Cs3Cu5O4 (P21/c): calculated and measured properties

Volume: calculated: r2SCAN+U 22.91 Å³/atom; r2SCAN meta-GGA 23.03 Å³/atom | lab: 23.04 Å³/atom (diffraction)